Formula; Symmetry; Case; Theory; Result; observed
AuCd; P-6m2; -; PBE; volume 19.7 Å³/atom; AuCd (Pm-3m): volume = 18.30 Å³/atom (diffraction)
HFeSe2; Pnnm; +0.8% biaxial strain in the (001) plane; PW91; "density of states within about 0.2 eV of the Fermi level 0.416 states/eV per atom; spin polarisation near the Fermi level -12.56 %; largest spin moment on one atom 0.863 μB"; -
MnOsCoNi5; Pmm2; -; MACE-MPA-0 (machine-learned potential); lowest optical phonon at the zone centre (negative if imaginary) 122.3 cm⁻¹; -
GeSc2SeTe3; Imm2; at 3 GPa; PET-MAD-S 1.6 (machine-learned potential); volume 26.4 Å³/atom; -
alpha-HFeO2; -; +0.5% uniaxial strain along [100]; PBE; volume 8.8 Å³/atom; unstrained HFeO2 (Pnma): volume = 8.63 Å³/atom (273 K, diffraction)
TaMo2; Fmmm; -; EAM (force field); volume 16.3 Å³/atom; -
hcp metallic silver; P63/mmc; -; rSCAN; calculated band gap 0.00 eV; Ag (Fm-3m): band gap = 0 eV (a metal, no gap)
Co3Ni3Cu2; Pmm2; +2% biaxial strain in the (100) plane; WC; "density of states within about 0.2 eV of the Fermi level 1.097 states/eV per atom; spin polarisation near the Fermi level -67.57 %; largest spin moment on one atom 1.711 μB"; -